First-principles data

MgAg7Zn4 (Cmmm), (100) surface by RPBE (remark: on (100), next to Ag and Mg) => barrier to splitting adsorbed O2 in RPBE 0.35 eV, transition-state energy for splitting O2 in RPBE -0.903 eV, energy of O2's fragments side by side in RPBE -3.01 eV
BiSb3Te6 (R3m) by r2SCAN+D4 => calculated band gap 0.45 eV; vs experiment: BiSb3Te6 (alloy, R-3m): band gap 0.17 eV (FTIR absorption edge)
CuPdS₂ (Pmna), point defect V(S)⁰, sulfur chemical potential at its upper limit by r2SCAN => formation energy 2.28 eV
AgCd₂AlS₄ (I-42m) by the study of doping limits (r2SCAN, against HSE06's band edges) => n-type doping limit below the conduction-band bottom 0.42 eV, p-type doping limit above the valence-band top 0.74 eV